Relaxed structures from a DFT study of interstitial Pd in GaSb (F-43m)

They can include metastable forms and reference structures, such as a clean host or a free molecule. Learned potentials proposed many of the starting structures, and made any amorphous part.

A periodic cell (Ga64PdSb64), relaxed in r2SCAN+rVV10 with forces of up to 0.14 eV/Å left:
129
Lattice="-12.2093 0 12.2093 0 12.2093 12.2093 -12.2093 12.2093 0" pbc="T T T"
Ga -3.052 3.051 0.003
Ga -9.155 9.154 -0.001
Ga -12.209 12.208 0.002
Ga -3.056 0.002 3.053
Ga -6.097 3.052 3.066
Ga 0 3.052 3.054
Ga -9.17 6.127 3.079
Ga -3.051 6.108 3.061
Ga -12.209 9.161 3.054
Ga -6.108 9.164 3.066
Sb -4.576 4.585 4.589
Sb -7.635 7.65 4.601
Sb -10.682 10.685 4.574
Sb -13.737 13.737 4.58
Ga -9.155 3.048 6.106
Ga -12.208 6.107 6.113
Ga -6.106 6.11 6.113
Ga -9.164 9.175 6.127
Ga -3.059 9.162 6.112
Ga -18.306 12.21 6.109
Ga -12.206 12.207 6.094
Ga -6.134 12.216 6.136
Ga -15.261 15.263 6.111
Sb -7.628 4.575 7.632
Sb -10.683 7.628 7.636
Sb -4.595 7.652 7.641
Sb -13.72 10.661 7.61
Sb -16.784 13.736 7.634
Sb -10.701 13.755 7.614
Sb -13.76 16.822 7.631
Sb -7.672 10.716 7.672
Ga -15.265 12.164 9.117
Ga -12.234 15.3 9.123
Ga -12.209 3.052 9.159
Ga -15.265 6.104 9.164
Ga -9.156 6.1 9.158
Ga -3.072 6.127 9.172
Ga -12.208 9.144 9.161
Ga -18.309 9.157 9.157
Ga -6.126 9.177 9.165
Ga -21.361 12.207 9.157
Ga -9.213 12.255 9.213
Ga -6.096 15.248 9.161
Ga -18.31 15.26 9.161
Ga -12.204 21.361 9.161
Sb -10.682 4.579 10.685
Sb -13.739 7.633 10.69
Sb -7.631 7.626 10.684
Sb -16.79 10.684 10.683
Sb -10.711 10.669 10.711
Sb -4.569 10.683 10.682
Sb -19.84 13.737 10.685
Sb -13.82 13.733 10.665
Sb -7.617 13.753 10.71
Sb -16.796 16.795 10.69
Sb -10.657 16.885 10.671
Sb -13.738 19.849 10.691
Pd -11.162 14.246 11.201
Ga -18.304 6.114 12.213
Ga -12.208 6.104 12.211
Ga -6.109 6.106 12.212
Ga -9.158 9.145 12.205
Ga -15.264 9.164 12.214
Ga -3.051 9.16 12.212
Ga -18.31 12.213 12.211
Ga -6.095 12.2 12.205
Ga -21.365 15.262 12.212
Ga -15.278 15.269 12.217
Ga -12.211 18.33 12.215
Ga -12.245 12.18 12.255
Ga -9.105 15.3 12.26
Sb -13.736 4.582 13.738
Sb -16.786 7.642 13.747
Sb -10.687 7.636 13.739
Sb -19.836 10.683 13.732
Sb -7.611 10.66 13.724
Sb -22.892 13.737 13.736
Sb -16.793 13.743 13.744
Sb -4.584 13.736 13.735
Sb -19.844 16.794 13.739
Sb -13.712 16.769 13.723
Sb -16.772 19.827 13.732
Sb -10.687 19.85 13.741
Sb -13.737 22.897 13.739
Sb -13.764 10.686 13.775
Sb -10.655 13.724 13.844
Sb -7.614 16.826 13.776
Ga -15.238 18.294 15.243
Ga -9.161 6.108 15.264
Ga -12.206 9.161 15.274
Ga -21.364 12.207 15.258
Ga -15.287 12.225 15.294
Ga -9.103 12.157 15.284
Ga -18.319 15.264 15.263
Ga -12.211 15.263 15.291
Ga -18.297 21.347 15.259
Sb -13.737 7.638 16.797
Sb -16.811 10.695 16.818
Sb -10.675 10.68 16.8
Sb -19.84 13.736 16.782
Sb -13.742 13.743 16.807
Sb -7.621 13.733 16.796
Sb -22.892 16.79 16.789
Sb -16.771 16.783 16.774
Sb -10.685 16.794 16.804
Sb -19.835 19.839 16.789
Sb -13.728 19.829 16.777
Sb -16.788 22.891 16.788
Ga -12.205 6.11 18.315
Ga -12.205 12.21 18.316
Ga -21.365 15.255 18.303
Ga -15.265 15.264 18.326
Ga -18.296 18.307 18.298
Ga -15.26 21.348 18.299
Ga -21.36 21.361 18.318
Sb -13.726 10.681 19.84
Sb -16.781 13.732 19.845
Sb -10.681 13.736 19.844
Sb -19.814 16.769 19.819
Sb -13.736 16.794 19.847
Sb -22.886 19.842 19.84
Sb -16.787 19.839 19.839
Sb -19.834 22.893 19.838
Ga -21.309 18.324 21.319
Ga -15.253 12.205 21.367
Sb -13.734 13.737 22.895
Sb -16.791 16.786 22.895
Sb -19.83 19.846 22.893
Sb -22.89 22.894 22.893

A periodic cell (Ga64PdSb64), relaxed in r2SCAN+rVV10:
129
Lattice="-12.2093 0 12.2093 0 12.2093 12.2093 -12.2093 12.2093 0" pbc="T T T"
Ga -9.163 6.103 3.06
Ga -6.102 9.148 3.063
Ga -9.168 12.203 3.069
Pd -4.006 2.091 4.008
Sb -4.608 4.682 4.609
Sb -7.633 7.626 4.586
Sb -10.69 10.67 4.593
Sb -13.627 13.711 4.614
Ga -6.087 0.015 6.089
Ga -3.062 9.147 6.104
Ga -9.154 9.15 6.105
Ga -6.108 12.204 6.11
Ga -9.166 15.249 6.107
Ga -6.178 6.107 6.178
Ga -12.205 12.135 6.178
Ga -15.246 15.277 6.156
Sb -10.684 7.629 7.633
Sb -4.585 7.625 7.636
Sb -7.632 10.681 7.635
Sb -10.69 13.726 7.638
Sb -13.721 16.803 7.64
Sb -7.667 4.545 7.671
Sb -13.769 10.648 7.668
Sb -16.785 13.738 7.653
Ga -9.18 6.099 9.182
Ga -12.208 9.137 9.178
Ga -6.102 9.15 9.158
Ga -15.28 12.203 9.181
Ga -9.155 12.214 9.16
Ga -3.066 12.205 9.17
Ga -18.314 15.243 9.179
Ga -12.212 15.254 9.16
Ga -6.101 15.25 9.17
Ga -15.267 18.309 9.162
Ga -9.164 18.306 9.163
Ga -12.213 21.358 9.163
Sb -10.699 4.571 10.703
Sb -13.734 7.614 10.702
Sb -7.631 7.629 10.686
Sb -16.801 10.676 10.698
Sb -10.682 10.687 10.685
Sb -4.59 10.672 10.693
Sb -19.844 13.724 10.694
Sb -13.738 13.734 10.687
Sb -7.632 13.728 10.694
Sb -16.788 16.786 10.688
Sb -10.688 16.783 10.689
Sb -13.739 19.835 10.688
Ga -12.203 0.008 12.204
Ga -18.307 6.11 12.205
Ga -12.243 6.064 12.249
Ga -9.176 9.137 12.211
Ga -15.262 9.157 12.21
Ga -6.175 12.133 12.211
Ga -18.325 12.197 12.23
Ga -12.21 12.208 12.212
Ga -21.36 15.252 12.212
Ga -15.264 15.256 12.213
Ga -9.158 15.256 12.213
Ga -18.315 18.31 12.212
Ga -12.215 18.306 12.215
Ga -15.267 21.359 12.213
Ga -9.163 21.359 12.214
Sb -4.612 13.715 13.628
Sb -16.787 7.638 13.735
Sb -10.697 7.616 13.739
Sb -13.736 10.684 13.739
Sb -22.883 13.732 13.735
Sb -16.789 13.733 13.74
Sb -10.685 13.735 13.74
Sb -19.839 16.786 13.739
Sb -13.74 16.783 13.74
Sb -7.638 16.806 13.724
Sb -16.789 19.836 13.74
Sb -10.689 19.837 13.739
Sb -13.723 22.888 13.722
Sb -13.77 4.541 13.777
Sb -7.667 10.648 13.773
Sb -19.853 10.671 13.754
Ga -6.151 15.28 15.243
Ga -15.244 24.373 15.243
Ga -15.266 6.124 15.27
Ga -12.207 9.158 15.267
Ga -15.263 12.206 15.265
Ga -9.178 12.205 15.284
Ga -24.392 15.253 15.269
Ga -18.315 15.256 15.265
Ga -12.212 15.257 15.264
Ga -21.361 18.313 15.268
Ga -15.264 18.306 15.265
Ga -18.315 21.343 15.28
Ga -12.215 21.36 15.268
Sb -13.733 7.639 16.791
Sb -16.79 10.684 16.791
Sb -10.695 10.677 16.804
Sb -19.842 13.732 16.792
Sb -13.737 13.733 16.791
Sb -7.646 13.739 16.787
Sb -22.884 16.791 16.791
Sb -16.79 16.783 16.792
Sb -10.686 16.786 16.79
Sb -19.845 19.83 16.801
Sb -13.739 19.836 16.79
Sb -16.786 22.876 16.785
Ga -12.204 6.107 18.307
Ga -12.229 12.197 18.327
Ga -9.175 15.244 18.316
Ga -15.262 15.256 18.316
Ga -18.324 18.293 18.325
Ga -12.211 18.311 18.316
Ga -15.28 21.345 18.315
Ga -21.365 21.365 18.326
Sb -16.789 13.734 19.843
Sb -10.691 13.725 19.844
Sb -13.737 16.787 19.84
Sb -22.895 19.837 19.845
Sb -16.799 19.83 19.846
Sb -19.831 22.903 19.834
Sb -13.752 10.671 19.855
Sb -19.851 16.771 19.855
Ga -12.208 15.254 21.361
Ga -15.264 18.315 21.363
Ga -18.323 21.364 21.367
Ga -21.366 24.409 21.367
Sb -13.732 13.734 22.884
Sb -16.786 16.794 22.888
Sb -19.847 19.839 22.894
Sb -22.894 22.888 22.894
Ga -15.263 15.257 24.395

A periodic cell (Ga27PdSb27, charge +2), relaxed in HSE06:
55
Lattice="9.157 0 -9.157 0 9.157 -9.157 9.157 9.157 0" pbc="T T T"
Ga 12.208 12.203 -18.306
Ga 15.264 15.274 -18.291
Sb 13.761 13.671 -16.764
Sb 16.787 16.773 -16.765
Sb 10.702 10.689 -16.747
Ga 9.166 6.114 -15.229
Ga 12.208 9.149 -15.227
Sb 13.889 16.772 -13.767
Sb 10.691 7.62 -13.706
Sb 7.652 10.691 -13.693
Sb 13.745 10.659 -13.717
Sb 10.677 13.617 -13.718
Sb 16.817 13.721 -13.714
Pd 11.472 16.01 -12.924
Ga 9.172 3.058 -12.185
Ga 6.159 6.094 -12.172
Ga 12.211 6.095 -12.187
Ga 9.169 9.146 -12.189
Ga 15.248 9.135 -12.19
Ga 6.091 12.204 -12.191
Ga 12.223 12.168 -12.173
Sb 10.691 4.565 -10.66
Sb 13.736 7.605 -10.663
Sb 10.682 10.656 -10.651
Sb 16.74 10.712 -10.701
Sb 13.694 13.77 -10.702
Sb 7.656 7.624 -10.65
Sb 4.595 10.635 -10.644
Sb 7.632 13.669 -10.633
Sb 10.625 16.767 -10.509
Ga 12.21 9.133 -9.15
Ga 15.22 12.259 -9.178
Ga 9.082 0.139 -9.105
Ga 3.064 6.096 -9.08
Ga 9.173 6.098 -9.138
Ga 6.127 9.134 -9.114
Ga 9.185 12.19 -9.106
Sb 13.697 10.712 -7.661
Sb 7.597 4.594 -7.642
Sb 4.588 7.627 -7.585
Sb 10.689 7.617 -7.619
Sb 7.648 10.656 -7.592
Sb 10.681 13.72 -7.581
Ga 6.138 0.143 -6.16
Ga 3.055 3.059 -6.07
Ga 9.096 3.064 -6.149
Ga 6.1 6.101 -6.068
Ga 12.276 6.144 -6.144
Ga 9.175 9.136 -6.066
Ga 6.135 12.192 -6.056
Sb 4.579 4.566 -4.55
Sb 7.621 7.617 -4.552
Sb 10.686 10.671 -4.556
Ga 3.055 0.052 -3.032
Ga 9.096 6.139 -2.969

A periodic cell (Ga27PdSb27, charge +1, net moment 1 μB), relaxed in HSE06:
55
Lattice="9.157 0 -9.157 0 9.157 -9.157 9.157 9.157 0" pbc="T T T"
Ga 12.211 12.2 -18.287
Ga 15.268 15.268 -18.288
Sb 10.686 10.681 -16.759
Sb 13.772 13.684 -16.763
Sb 16.787 16.786 -16.765
Ga 12.266 15.255 -15.287
Ga 9.163 6.117 -15.233
Ga 12.207 9.15 -15.236
Sb 10.693 7.624 -13.706
Sb 7.636 10.68 -13.711
Sb 13.74 10.666 -13.716
Sb 10.673 13.625 -13.727
Sb 16.81 13.732 -13.709
Sb 13.853 16.79 -13.729
Pd 11.287 16.177 -13.103
Ga 9.169 3.058 -12.184
Ga 6.142 6.093 -12.169
Ga 12.213 6.091 -12.186
Ga 9.162 9.148 -12.192
Ga 15.249 9.138 -12.195
Ga 3.083 9.201 -12.154
Ga 6.111 12.201 -12.186
Ga 12.22 12.179 -12.178
Ga 9.112 15.255 -12.132
Sb 10.695 4.567 -10.655
Sb 7.652 7.624 -10.651
Sb 13.736 7.612 -10.663
Sb 10.683 10.663 -10.659
Sb 16.752 10.702 -10.695
Sb 13.712 13.752 -10.685
Sb 4.615 10.667 -10.624
Sb 7.637 13.684 -10.625
Sb 10.665 16.792 -10.538
Ga 15.234 12.23 -9.163
Ga 9.099 0.082 -9.124
Ga 3.07 6.094 -9.097
Ga 9.17 6.097 -9.136
Ga 6.137 9.137 -9.104
Ga 12.205 9.137 -9.149
Ga 9.19 12.186 -9.103
Sb 7.604 4.588 -7.635
Sb 4.589 7.625 -7.589
Sb 10.698 7.612 -7.618
Sb 7.665 10.655 -7.58
Sb 13.703 10.702 -7.644
Sb 10.687 13.734 -7.586
Ga 6.113 0.08 -6.139
Ga 9.105 3.048 -6.134
Ga 3.056 3.059 -6.071
Ga 6.104 6.099 -6.071
Ga 6.14 12.185 -6.055
Ga 9.197 9.124 -6.046
Sb 4.587 4.567 -4.547
Sb 7.625 7.612 -4.544
Sb 10.701 10.686 -4.54

A periodic cell (Ga27PdSb27), relaxed in HSE06:
55
Lattice="9.157 0 -9.157 0 9.157 -9.157 9.157 9.157 0" pbc="T T T"
Sb 10.702 10.644 -16.82
Sb 13.701 13.76 -16.79
Sb 16.831 16.747 -16.83
Ga 15.338 18.299 -15.331
Ga 12.222 9.155 -15.244
Ga 15.221 12.258 -15.22
Sb 10.565 13.723 -13.775
Sb 13.769 16.884 -13.769
Sb 10.684 7.64 -13.725
Sb 7.635 10.67 -13.749
Sb 13.709 10.696 -13.708
Sb 16.795 13.757 -13.705
Pd 13.125 14.336 -13.119
Ga 6.139 6.142 -12.163
Ga 12.203 6.103 -12.202
Ga 9.161 9.168 -12.202
Ga 15.244 9.156 -12.219
Ga 12.17 12.194 -12.162
Sb 10.675 4.586 -10.675
Sb 13.724 7.64 -10.682
Sb 7.636 7.67 -10.652
Sb 16.824 10.64 -10.702
Sb 4.576 10.696 -10.685
Sb 7.609 13.737 -10.683
Sb 10.734 16.737 -10.729
Sb 10.651 10.702 -10.649
Sb 13.787 13.719 -10.562
Ga 15.237 6.095 -9.163
Ga 12.203 9.166 -9.158
Ga 9.213 18.252 -9.207
Ga 6.175 2.976 -9.143
Ga 3.067 6.095 -9.12
Ga 9.148 6.107 -9.148
Ga 6.095 9.184 -9.133
Ga 9.129 12.235 -9.126
Sb 7.635 4.568 -7.632
Sb 4.583 7.639 -7.615
Sb 10.648 7.67 -7.637
Sb 7.594 10.726 -7.596
Sb 13.752 10.666 -7.634
Sb 10.689 13.732 -7.609
Ga 9.15 2.983 -6.166
Ga 3.073 3.04 -6.105
Ga 0.013 6.093 -6.082
Ga 6.107 6.092 -6.105
Ga 12.158 6.146 -6.135
Ga 9.132 9.187 -6.094
Sb 4.577 4.58 -4.574
Sb 7.614 7.642 -4.582
Sb 10.686 10.696 -4.579
Ga 3.068 0.019 -3.068
Ga 6.108 3.041 -3.066
Ga 0.007 3.054 -3.052
Ga 9.119 6.103 -3.058
Ga 3.054 3.055 -0.004

A periodic cell (Ga27PdSb27, charge +4), relaxed in HSE06:
55
Lattice="9.157 0 -9.157 0 9.157 -9.157 9.157 9.157 0" pbc="T T T"
Sb 10.727 10.698 -16.754
Sb 13.719 13.721 -16.824
Sb 16.772 16.74 -16.801
Ga 15.206 12.198 -15.295
Ga 9.182 12.213 -15.236
Sb 13.708 16.749 -13.905
Sb 13.723 10.641 -13.759
Sb 16.762 13.685 -13.791
Sb 10.681 7.598 -13.74
Sb 7.659 10.691 -13.689
Sb 10.69 13.741 -13.711
Ga 12.157 12.13 -12.254
Ga 9.164 3.053 -12.197
Ga 6.17 6.095 -12.184
Ga 9.162 9.117 -12.226
Ga 15.223 9.14 -12.218
Pd 12.921 15.957 -11.503
Sb 10.685 4.564 -10.705
Sb 7.643 7.615 -10.663
Sb 13.709 7.608 -10.702
Sb 10.65 10.636 -10.684
Sb 4.587 10.688 -10.676
Sb 16.768 10.654 -10.728
Sb 13.736 13.544 -10.717
Sb 7.591 13.725 -10.688
Sb 10.513 16.785 -10.734
Ga 9.163 6.077 -9.188
Ga 15.231 6.114 -9.185
Ga 12.198 9.135 -9.188
Ga 6.102 9.158 -9.178
Ga 9.129 12.204 -9.208
Ga 3.062 6.137 -9.098
Ga 9.128 0.093 -9.045
Ga 6.198 3.021 -9.043
Sb 10.645 7.623 -7.672
Sb 10.65 13.695 -7.672
Sb 7.673 4.587 -7.59
Sb 4.604 7.63 -7.623
Sb 13.695 10.641 -7.642
Sb 7.613 10.684 -7.645
Ga 12.138 6.068 -6.193
Ga 6.196 0.08 -6.118
Ga 3.07 3.06 -6.11
Ga 0.007 6.115 -6.108
Ga 6.083 6.083 -6.113
Ga 3.043 9.121 -6.107
Ga 9.115 9.135 -6.146
Sb 4.564 4.564 -4.585
Sb 7.577 7.631 -4.612
Sb 10.64 10.646 -4.64
Ga 6.085 3.064 -3.07
Ga 3.047 6.094 -3.07
Ga 9.06 6.082 -3.118
Ga 3.05 0.07 -3.027
Ga 3.039 3.06 -0.029

A periodic cell (Ga27PdSb27, charge +3, net moment 1 μB), relaxed in HSE06:
55
Lattice="9.157 0 -9.157 0 9.157 -9.157 9.157 9.157 0" pbc="T T T"
Sb 10.72 10.696 -16.754
Sb 13.721 13.719 -16.826
Sb 16.774 16.749 -16.799
Ga 9.184 12.224 -15.234
Sb 13.733 16.758 -13.898
Sb 13.726 10.643 -13.758
Sb 16.767 13.674 -13.781
Sb 10.679 7.596 -13.743
Sb 7.663 10.692 -13.697
Sb 10.698 13.747 -13.713
Ga 6.16 6.106 -12.222
Ga 9.164 9.12 -12.221
Ga 15.232 9.139 -12.219
Ga 12.169 12.143 -12.248
Pd 12.94 15.976 -11.48
Sb 10.678 4.559 -10.704
Sb 7.637 7.612 -10.678
Sb 13.713 7.611 -10.704
Sb 10.657 10.642 -10.688
Sb 4.577 10.678 -10.686
Sb 16.766 10.66 -10.717
Sb 13.733 13.563 -10.698
Sb 7.592 13.721 -10.693
Sb 10.52 16.776 -10.695
Ga 9.158 6.084 -9.184
Ga 15.235 6.112 -9.183
Ga 6.091 9.146 -9.18
Ga 12.2 9.138 -9.184
Ga 9.124 12.196 -9.204
Ga 9.122 0.102 -9.065
Ga 6.183 3.035 -9.069
Ga 3.03 6.128 -9.104
Sb 10.652 7.621 -7.67
Sb 7.609 10.671 -7.652
Sb 10.647 13.68 -7.658
Sb 7.666 4.586 -7.597
Sb 4.586 7.62 -7.627
Sb 13.705 10.654 -7.648
Ga 12.158 6.078 -6.184
Ga 6.186 0.095 -6.129
Ga 6.082 6.088 -6.111
Ga 3.044 9.123 -6.103
Ga 9.118 9.135 -6.143
Ga 6.056 12.192 -6.141
Ga 12.215 12.207 -6.11
Ga 9.155 15.267 -6.111
Sb 4.563 4.56 -4.589
Sb 7.588 7.624 -4.608
Sb 10.647 10.639 -4.624
Ga 6.084 3.057 -3.069
Ga 3.045 6.088 -3.066
Ga 9.075 6.084 -3.101
Ga 3.044 0.055 -3.045
Ga 9.158 12.202 -3.049
Ga 3.039 3.056 -0.026

A periodic cell (Ga27PdSb27, charge +2), relaxed in DD-RSH-CAM with forces of up to 0.12 eV/Å left:
55
Lattice="9.157 0 -9.157 0 9.157 -9.157 9.157 9.157 0" pbc="T T T"
Ga 12.212 12.203 -18.303
Ga 15.263 15.263 -18.294
Sb 13.761 13.673 -16.76
Sb 16.785 16.776 -16.774
Sb 10.699 10.687 -16.748
Ga 12.274 15.288 -15.279
Ga 9.165 6.124 -15.234
Ga 12.209 9.147 -15.232
Ga 15.292 12.19 -15.21
Sb 13.888 16.8 -13.767
Sb 10.691 7.622 -13.706
Sb 7.649 10.685 -13.699
Sb 13.744 10.654 -13.716
Sb 10.661 13.61 -13.732
Sb 16.819 13.722 -13.716
Pd 11.539 15.941 -12.856
Ga 9.176 3.062 -12.184
Ga 6.159 6.107 -12.187
Ga 12.21 6.096 -12.189
Ga 9.167 9.148 -12.188
Ga 15.247 9.129 -12.192
Ga 6.094 12.201 -12.189
Ga 12.212 12.166 -12.183
Ga 9.115 15.286 -12.128
Sb 10.694 4.567 -10.657
Sb 13.734 7.603 -10.661
Sb 10.681 10.653 -10.65
Sb 16.728 10.719 -10.708
Sb 13.68 13.784 -10.719
Sb 7.654 7.622 -10.648
Sb 4.593 10.639 -10.645
Sb 7.635 13.67 -10.637
Sb 10.622 16.797 -10.509
Ga 15.205 12.273 -9.192
Ga 9.071 0.146 -9.107
Ga 3.051 6.108 -9.086
Ga 9.178 6.108 -9.135
Ga 6.126 9.142 -9.115
Ga 12.205 9.13 -9.145
Ga 9.183 12.191 -9.105
Sb 7.59 4.596 -7.653
Sb 13.693 10.717 -7.665
Sb 4.59 7.623 -7.59
Sb 10.695 7.61 -7.603
Sb 7.649 10.654 -7.589
Sb 10.681 13.723 -7.581
Ga 6.138 0.139 -6.171
Ga 9.086 3.062 -6.156
Ga 3.055 3.063 -6.066
Ga 6.105 6.107 -6.069
Ga 9.177 9.137 -6.061
Sb 10.691 10.669 -4.551
Sb 4.583 4.568 -4.548
Sb 7.632 7.61 -4.547
Ga 3.056 0.037 -3.029

A periodic cell (Ga27PdSb27, charge +1, net moment 1 μB), relaxed in DD-RSH-CAM:
55
Lattice="9.157 0 -9.157 0 9.157 -9.157 9.157 9.157 0" pbc="T T T"
Ga 12.213 12.2 -18.286
Ga 15.269 15.267 -18.288
Sb 10.685 10.68 -16.759
Sb 13.775 13.683 -16.764
Sb 16.786 16.788 -16.766
Ga 12.268 15.249 -15.283
Ga 9.162 6.119 -15.234
Ga 12.207 9.151 -15.236
Sb 10.693 7.624 -13.706
Sb 7.635 10.679 -13.711
Sb 13.74 10.667 -13.716
Sb 10.667 13.63 -13.733
Sb 16.81 13.733 -13.71
Sb 13.849 16.797 -13.73
Pd 11.285 16.181 -13.105
Ga 9.17 3.057 -12.185
Ga 6.139 6.097 -12.172
Ga 12.213 6.091 -12.185
Ga 9.161 9.149 -12.193
Ga 15.249 9.136 -12.197
Ga 6.112 12.201 -12.184
Ga 12.216 12.183 -12.183
Ga 3.088 9.199 -12.149
Ga 9.116 15.25 -12.13
Sb 10.695 4.566 -10.654
Sb 7.652 7.623 -10.652
Sb 13.738 7.611 -10.662
Sb 10.684 10.664 -10.66
Sb 16.751 10.702 -10.696
Sb 13.71 13.753 -10.687
Sb 4.618 10.669 -10.621
Sb 7.636 13.683 -10.623
Sb 10.664 16.799 -10.542
Ga 15.232 12.232 -9.165
Ga 9.098 0.081 -9.125
Ga 3.067 6.097 -9.1
Ga 9.171 6.098 -9.136
Ga 6.139 9.138 -9.103
Ga 12.203 9.135 -9.149
Ga 9.189 12.185 -9.102
Sb 7.603 4.588 -7.636
Sb 4.589 7.624 -7.589
Sb 10.701 7.607 -7.613
Sb 7.668 10.652 -7.577
Sb 13.701 10.702 -7.645
Sb 10.687 13.734 -7.586
Ga 6.111 0.08 -6.139
Ga 9.105 3.047 -6.135
Ga 3.055 3.058 -6.07
Ga 6.105 6.1 -6.07
Ga 6.141 12.186 -6.056
Ga 9.199 9.122 -6.043
Sb 4.587 4.566 -4.547
Sb 7.629 7.608 -4.541
Sb 10.704 10.682 -4.536

A periodic cell (Ga27PdSb27), relaxed in DD-RSH-CAM:
55
Lattice="9.157 0 -9.157 0 9.157 -9.157 9.157 9.157 0" pbc="T T T"
Sb 10.703 10.641 -16.821
Sb 13.697 13.762 -16.786
Sb 16.834 16.745 -16.833
Ga 9.15 12.137 -15.324
Ga 15.342 18.299 -15.335
Ga 12.223 9.156 -15.243
Ga 15.219 12.26 -15.218
Sb 10.567 13.719 -13.778
Sb 13.774 16.882 -13.774
Sb 10.684 7.641 -13.725
Sb 7.635 10.67 -13.749
Sb 13.705 10.7 -13.705
Sb 16.791 13.76 -13.702
Pd 13.125 14.337 -13.119
Ga 6.137 6.146 -12.159
Ga 12.203 6.103 -12.202
Ga 9.162 9.168 -12.202
Ga 15.242 9.157 -12.22
Ga 12.167 12.199 -12.159
Sb 10.675 4.586 -10.674
Sb 13.724 7.64 -10.683
Sb 16.826 10.637 -10.703
Sb 4.576 10.696 -10.685
Sb 7.608 13.736 -10.683
Sb 10.739 16.733 -10.733
Sb 7.638 7.673 -10.649
Sb 10.648 10.7 -10.647
Sb 13.791 13.714 -10.564
Ga 15.234 6.095 -9.163
Ga 12.203 9.167 -9.159
Ga 9.217 18.249 -9.211
Ga 6.177 2.973 -9.142
Ga 3.069 6.092 -9.121
Ga 9.147 6.107 -9.148
Ga 6.095 9.185 -9.133
Ga 9.127 12.235 -9.125
Sb 7.634 4.567 -7.631
Sb 4.583 7.639 -7.615
Sb 10.645 7.674 -7.64
Sb 7.591 10.728 -7.594
Sb 13.752 10.665 -7.633
Sb 10.689 13.732 -7.608
Ga 3.074 3.04 -6.104
Ga 0.013 6.093 -6.08
Ga 6.107 6.092 -6.105
Ga 12.154 6.15 -6.133
Ga 9.132 9.188 -6.094
Sb 4.577 4.581 -4.574
Sb 7.614 7.642 -4.582
Sb 10.686 10.697 -4.579
Ga 3.07 0.018 -3.071
Ga 6.108 3.041 -3.066
Ga 0.006 3.055 -3.052
Ga 9.12 6.101 -3.06
Ga 3.054 3.056 -0.003

A periodic cell (Ga27PdSb27, charge +4), relaxed in DD-RSH-CAM:
55
Lattice="9.157 0 -9.157 0 9.157 -9.157 9.157 9.157 0" pbc="T T T"
Sb 10.729 10.7 -16.753
Sb 13.718 13.721 -16.823
Sb 16.773 16.741 -16.801
Ga 15.206 12.199 -15.294
Ga 9.185 12.216 -15.232
Sb 13.715 16.755 -13.905
Sb 13.721 10.642 -13.759
Sb 16.762 13.686 -13.79
Sb 10.68 7.597 -13.742
Sb 7.661 10.693 -13.688
Sb 10.693 13.744 -13.706
Ga 6.162 6.094 -12.19
Ga 9.16 9.115 -12.225
Ga 15.223 9.142 -12.217
Ga 12.161 12.134 -12.248
Pd 12.913 15.949 -11.511
Sb 10.684 4.562 -10.707
Sb 7.638 7.612 -10.667
Sb 13.709 7.608 -10.702
Sb 10.649 10.635 -10.684
Sb 4.585 10.683 -10.68
Sb 16.769 10.654 -10.726
Sb 13.741 13.548 -10.707
Sb 7.591 13.725 -10.688
Sb 10.514 16.79 -10.726
Ga 9.161 6.078 -9.191
Ga 15.231 6.114 -9.184
Ga 12.198 9.136 -9.187
Ga 6.102 9.158 -9.179
Ga 9.129 12.205 -9.206
Ga 3.057 6.134 -9.105
Ga 9.13 0.093 -9.045
Ga 6.197 3.021 -9.043
Sb 10.643 7.622 -7.672
Sb 10.653 13.696 -7.673
Sb 7.675 4.586 -7.589
Sb 4.601 7.627 -7.629
Sb 13.697 10.641 -7.641
Sb 7.612 10.685 -7.645
Ga 12.141 6.073 -6.188
Ga 6.197 0.081 -6.116
Ga 3.066 3.059 -6.11
Ga 0.007 6.111 -6.109
Ga 6.081 6.083 -6.115
Ga 3.044 9.119 -6.109
Ga 9.115 9.136 -6.145
Sb 4.563 4.563 -4.586
Sb 7.576 7.631 -4.612
Sb 10.643 10.644 -4.639
Ga 6.083 3.064 -3.069
Ga 3.047 6.094 -3.071
Ga 9.062 6.086 -3.114
Ga 3.048 0.061 -3.033
Ga 0.007 3.051 -3.045
Ga 3.041 3.059 -0.032

A periodic cell (Ga27PdSb27, charge +3, net moment 1 μB), relaxed in DD-RSH-CAM:
55
Lattice="9.157 0 -9.157 0 9.157 -9.157 9.157 9.157 0" pbc="T T T"
Sb 10.722 10.698 -16.753
Sb 13.72 13.719 -16.825
Sb 16.775 16.75 -16.798
Ga 9.188 12.226 -15.23
Sb 13.737 16.766 -13.896
Sb 13.725 10.644 -13.758
Sb 16.767 13.675 -13.781
Sb 10.678 7.594 -13.744
Sb 7.665 10.693 -13.696
Sb 10.701 13.75 -13.709
Ga 6.153 6.102 -12.226
Ga 9.163 9.117 -12.22
Ga 15.232 9.141 -12.218
Ga 12.173 12.147 -12.242
Pd 12.933 15.97 -11.487
Sb 10.677 4.558 -10.705
Sb 7.631 7.608 -10.682
Sb 13.712 7.61 -10.704
Sb 10.657 10.642 -10.688
Sb 4.575 10.674 -10.69
Sb 16.767 10.66 -10.715
Sb 13.74 13.567 -10.69
Sb 7.592 13.721 -10.693
Sb 10.521 16.784 -10.69
Ga 9.156 6.085 -9.186
Ga 15.236 6.113 -9.181
Ga 6.091 9.147 -9.181
Ga 12.2 9.139 -9.183
Ga 9.124 12.198 -9.203
Ga 9.124 0.102 -9.065
Ga 6.184 3.035 -9.068
Ga 3.027 6.124 -9.111
Sb 10.651 7.621 -7.67
Sb 7.608 10.671 -7.653
Sb 10.648 13.681 -7.659
Sb 7.669 4.585 -7.595
Sb 4.584 7.616 -7.633
Sb 13.706 10.654 -7.647
Ga 12.16 6.083 -6.18
Ga 6.186 0.095 -6.127
Ga 6.081 6.088 -6.113
Ga 3.046 9.121 -6.105
Ga 9.119 9.136 -6.143
Ga 6.056 12.194 -6.141
Ga 12.212 12.206 -6.111
Ga 9.154 15.263 -6.112
Sb 4.562 4.559 -4.59
Sb 7.587 7.624 -4.609
Sb 10.648 10.639 -4.625
Ga 6.082 3.057 -3.068
Ga 3.045 6.088 -3.067
Ga 9.078 6.089 -3.098
Ga 9.157 12.201 -3.052
Ga 3.041 0.048 -3.05
Ga 3.04 3.054 -0.028
